GeIrSe [Pca21] / r²SCAN+rVV10 / cell volume per atom 18 Å^3/atom
NiAs-type VTe / r²SCAN / cell volume per atom 23 Å^3/atom; vs measured: volume 20.61 Å³/atom (diffraction)
AgNi4O5 [#12] / r²SCAN / cell volume per atom 10 Å^3/atom
TiTe5 [#63] / vdW-DF-cx / cell volume per atom 31 Å^3/atom
CsAuSiP2 [#67] / r²SCAN / cell volume per atom 27 Å^3/atom
Co3AlO6 [#146] / r²SCAN / cell volume per atom 9 Å^3/atom
B3AsSe2 [#160] / optB88-vdW / cell volume per atom 16 Å^3/atom
TiPo2O6 [#60] / HSE / cell volume per atom 13 Å^3/atom
BaNb2O6 [R3m] / r²SCAN+rVV10 / cell volume per atom 14 Å^3/atom; vs measured: BaNb2O6 (P21/c): volume 13.86 Å³/atom (diffraction)
TiCu3Si2 [#129] / r²SCAN / cell volume per atom 13 Å^3/atom
SnF3 [#132] / r²SCAN+rVV10 / cell volume per atom 15 Å^3/atom
Ta2H3 [#167] / r²SCAN / cell volume per atom 9 Å^3/atom